Calculated properties

Compound & Space group & System & Functional & Remark & Result & measured \\
\hline
L10 CuAu & - & +2% uniaxial strain along [100] & r²SCAN & - & cell volume per atom 14.5 A^3/atom & unstrained CuAu (P4/mmm): volume 14.39 Å³/atom (diffraction) \\
ordered Ta$_{0.5}$Nb$_{1.5}$Ni & Fmm2, #42 & - & r²SCAN & - & average distance from Nb to its 15 nearest neighbors 2.988 Å & - \\
Ag$_{2}$GeSTe$_{2}$ & Cmc2$_{1}$, #36 & - & PBEsol & - & G$_{Hill}$ 13.67 GPa; modulus of elasticity (Hill average) 37.65 GPa; Hill-averaged Poisson ratio 0.377; polycrystalline longitudinal sound velocity 3.419 km s⁻¹; v$_{t}$ (polycrystal) 1.521 km s⁻¹; elastic Debye temperature θ$_{D}$ 170.4 K & - \\
ordered SrLaAgSe$_{0.5}$S$_{2.5}$ & Cm, #8 & - & HSE06 & - & calculated direct band gap 2.016 eV & - \\
intermetallic Zr$_{2}$ZnAl & P4/mmm, #123 & - & r²SCAN & - & ρλ perpendicular to the c-axis 9.166 10⁻¹⁶ Ω m²; out-of-plane (c-axis) ρλ product 27.45 10⁻¹⁶ Ω m² & - \\
NbTa3CN3 & P3m1 & - & PET-OMat-S (machine-learned potential) & - & cell volume per atom 11.1 A^3/atom & - \\
zirconium platinum palladium silicide Zr$_{2}$PtPdSi$_{2}$ & Pmn2$_{1}$, #31 & - & r²SCAN & without LO-TO splitting & maximum zone-center phonon frequency (no LO-TO splitting) 368 cm^-1 & - \\
SrHgO2 & P63/mmc & - & DD-RSH-CAM+SOC & - & calculated band gap 5.52 eV & - \\
sodium barium bismuth antimonide Na$_{2}$Ba$_{2}$BiSb & P$\bar{4}$m2, #115 & - & r²SCAN & - & calculated band gap 1.38 eV & - \\
intermetallic CaMgSc$_{4}$In$_{6}$ & C2/m, #12 & - & r²SCAN & - & cell volume per atom 23.3 A^3/atom & - \\
HgMoN2 & P63mc & - & AM05 & - & density of states within about 0.2 eV of the Fermi energy 0.208 states/eV per atom & - \\
MnIn & P6/mmm & - & HISS & - & density of states within about 0.2 eV of the Fermi energy 0.349 states/eV per atom; spin polarisation near the Fermi level -14.33 %; highest spin magnetic moment among all atomic sites 4.438 μB & - \\
intermetallic V$_{4}$Cr & R$\bar{3}$m, #166 & +2.25% shear strain between [11-20] and [0001] & LDA & - & density of states within about 0.2 eV of the Fermi energy 1.394 states/eV per atom; elastic strain energy 1.612 meV atom⁻¹; shear stress τ 1.793 GPa & - \\
intermetallic Co$_{3}$Rh & Pm$\bar{3}$m, #221 & on the lattice of Ir3Rh & PBEsol & without LO-TO splitting & maximum zone-center phonon frequency (no LO-TO splitting) 117 cm^-1 & - \\
lithium gold selenide Li$_{3}$AuSe$_{2}$ & R$\bar{3}$c, #167 & - & r²SCAN & - & hole eff. mass (directional harmonic avg.) 0.652 m_0 & - \\
ordered K$_{0.5}$Rb$_{0.5}$HF$_{2}$ & I422, #97 & at 4 GPa & r²SCAN & - & lattice parameter along the a axis 5.564 Å; length of lattice vector c 6.716 Å; mass density 3.236 g/cc; mean nearest-neighbour distance 1.528 Å; minimum first-shell coordination distance d$_{min}$ of H 1.132 Å; longest H bond length in the first coordination shell 1.132 Å & - \\